Computed values

Compound, Space group, Theory, Volume [Å³/atom], observed
TlAgTeCl6, No. 149, r²SCAN+rVV10, 30.3, -
Tl3VCl7, No. 8, r²SCAN+U+rVV10, 27.8, -
CH8N4O4S, No. 2, r²SCAN+rVV10, 8.4, -
CsRbTeF6, No. 143, r²SCAN, 18.8, -
MnCo2PtN, P4/mmm, r²SCAN, 11.3, -
Nb2V2Mo3, No. 12, r²SCAN, 15.6, -
Sr2AgZnN, No. 11, r²SCAN, 24.0, -
Hf2Co2Ir2ZnAl, P-4m2, r²SCAN, 14.7, -
Ca8As5At, No. 82, r²SCAN+rVV10, 26.4, -
Tl5Os2Br12, P-1, r²SCAN+rVV10, 34.0, -
Ba6NiPdAu2, No. 146, r²SCAN, 41.3, -
Tl3WO7, No. 63, r²SCAN, 13.9, -
Nb4OTe9I4, No. 15, r²SCAN+rVV10, 32.6, -
BaIrZnAl2, P4/mmm, r²SCAN, 22.8, -
Na3PuV2S6, No. 12, r²SCAN, 19.6, -
HfPd7Ge2, No. 139, r²SCAN, 16.1, -
Nb5Si2As, I4/mcm, r²SCAN, 16.2, -
TiTa2Se4, No. 12, r²SCAN, 19.9, -
TlCeP2S6, No. 14, r²SCAN, 24.6, -
C16H26NiO2S4, No. 2, r²SCAN+rVV10, 9.5, -
CaSbF6, No. 148, r²SCAN, 17.5, -
KNO3 phase IV, Pnma, r²SCAN, 14.4, "volume = 15.96 Å³/atom (298 K, diffraction)"
Nb3V3B4, Amm2, r²SCAN, 11.3, -
Co5Ge, No. 65, r²SCAN, 11.3, -